[HSE06@PBE] K6HgTe4 (#186): calculated minimum direct band gap = 1.984 eV
[WC] PdPt2Ni9 (#123): net magnetic moment μ = 0.60 Bohr magnetons per atom
[DFT-PBEsol] LaOBiS2, sheet, biaxially strained in plane by +2%: calculated minimum direct band gap = 0.866 eV
[DFT (LDA)] ScB3N4 (P3m1): calculated band gap Eg = 1.44 eV
[vdW-DF-C09] Co2PtNiSi4 (#6), +1% (010) biaxial strain: D(E) averaged from about 0.2 eV below to about 0.2 eV above EF = 0.335 states/eV per atom, E_strain = 1.274 meV per atom, mean biaxial stress (tension positive) = 1.433 GPa
[DFT-PBEsol] Pb2ZrTiO6 (#99), -3% (001) biaxial strain: effective mass of electrons = 0.84 m0
[DFT-r2SCAN] TiMo3N4 (P-6m2), +2% biaxial strain in the (11-20) plane: D(E) averaged from about 0.2 eV below to about 0.2 eV above EF = 0.421 states/eV per atom, E_strain = 17.65 meV per atom, mean biaxial stress (tension positive) = 14.05 GPa
[DFT-r2SCAN] PbSc2TiO6 (#155), 6 GPa: directional harmonic mean hole mass ⟨1/mh*⟩⁻¹ = 3.996 m0
[vdW-DF-cx] 2H-SiGe, +3.6% (0001) biaxial strain: volume = 23.1 Å3/atom
[PET-OMAD-S (machine-learned potential)] Ba2ZrTiO6 (#225), +3% [001] uniaxial strain: volume = 13.8 Å3/atom
[DFT-r2SCAN] orthorhombic Mo2C, +1% (001) biaxial strain: volume = 12.6 Å3/atom
[SevenNet-0 (machine-learned potential)] cubic PbTiO3 (#221), Pm-3m starting model: volume = 12.5 Å3/atom; vs experiment: PbTiO3 (P4mm): volume = 12.67 Å³/atom (158 K, diffraction)
[DFT-PBE] rock-salt HfN (Fm-3m): D(E) averaged from about 0.2 eV below to about 0.2 eV above EF = 0.313 states/eV per atom
[DFT-PBE] SnSSe, sheet, in the unit cell of WSSe (remark: doubtful): work function = 5.43 eV
[r²SCAN+rVV10] PbGe3Te4 (Pm): calculated density = 6.625 g/cm^3, ⟨dNN⟩ = 2.813 Å, lattice parameter a = 4.398 Å, length of lattice vector b = 4.219 Å, c-axis length = 12.70 Å, angle β between the conventional lattice vectors a and c = 95.76 degrees
[DFT (LDA)] MoCu (#129): calculated band gap Eg = 0.00 eV